MACE-MPA-0 (machine-learned potential) gives In2TeSe (space group P4/mmm, no. 123) a volume of 26.4 Å³ per atom.

PET-OMat-S (machine-learned potential) gives InGa2N3 (space group P3m1, no. 156) a volume of 13.2 Å³ per atom.

SevenNet-l3i5 (machine-learned potential) gives Zr2CN (space group Pmmn, no. 59) a volume of 12.8 Å³ per atom.

optB88-vdW predicts that tetragonal WSi2 (space group I4/mmm) (-2.25% uniaxial strain along [100]) has a volume of 13.6 Å³ per atom. When unstrained WSi2 (I4/mmm) is measured, the volume is 13.48 Å³/atom (diffraction).